Simulation summary

MACE-MPA-0 (machine-learned potential) gives In2AuCa (space group Cmcm) a formation energy per atom of -0.53 eV per atom. vdW-DF3-opt1 predicts that AgHgBiF6 (space group P3) has a calculated band gap E_g of 1.68 eV. PBEsol gives BeZnS2 (space group P-4m2) (-1.5% uniaxial strain along [001]) a lowest zone-center optical phonon frequency (negative if imaginary) of 144.9 cm⁻¹, a directionally averaged lattice thermal conductivity κ_L at room temperature of 30.38 W m-1 K-1, a κ_L perpendicular to c at room temperature of 34.06 W m-1 K-1, a lattice thermal conductivity κ_L along c at room temperature of 23.00 W m-1 K-1 and a mean phonon thermal conductivity κ_ph at room temperature, excluding phonon-isotope scattering of 33.84 W m-1 K-1. rVV10 gives SnPdS4 (space group C2/m) a calculated band gap E_g of 0.39 eV. LDA predicts that CGeSi4 (space group Imm2) has a mean atomic volume of 16.3 Å³ per atom. PET-OMat-S (machine-learned potential) predicts that InNaS2 (space group R-3m) has a formation energy per atom of -0.88 eV per atom. PBEsol gives Mg2RaS2O (space group Immm) an aggregate shear-wave velocity V_S of 2.647 km/s and an elastic Debye temperature θ_D of 320.4 K. r2SCAN predicts that WInO4 (space group Cmmm) (remark: without LO-TO splitting) has a highest phonon wavenumber at q = 0 (without LO–TO splitting) of 817 cm⁻¹. vdW-DF gives PtRu3La2 (space group R-3m) a N(E) within ~0.2 eV of E_F of 0.708 states/eV per atom. vdW-DF2 gives AuRb3Br2 (space group Immm) a m_e* of 0.67 m_e. SCAN+rVV10 predicts that rutile (titania) (under +3.6% shear between [110] and [001]) has a strain energy per atom of 5.461 meV/atom and a shear stress τ of 4.523 GPa. OFR2 gives BiAlHg2O6 (space group R3) a calculated band gap E_g of 0.00 eV. HSE06 predicts that Mg5Hf (space group Cmmm) has a lowest zone-center optical phonon frequency (negative if imaginary) of 142.3 cm⁻¹. PBEsol gives epsilon-FeSi-type nickel monosilicide (remark: without LO-TO splitting) a highest phonon wavenumber at q = 0 (without LO–TO splitting) of 385 cm⁻¹. When NiSi (Pnma) is measured, the highest zone-centre phonon is 398 cm⁻¹ (film, Raman scattering at room temperature). PBEsol predicts that WBi6O12 (space group R-3) (remark: without LO-TO splitting) has a highest phonon wavenumber at q = 0 (without LO–TO splitting) of 783 cm⁻¹. evGW0@r²SCAN predicts that MgLiSeI (space group R3m) has a calculated band gap E_g of 5.23 eV.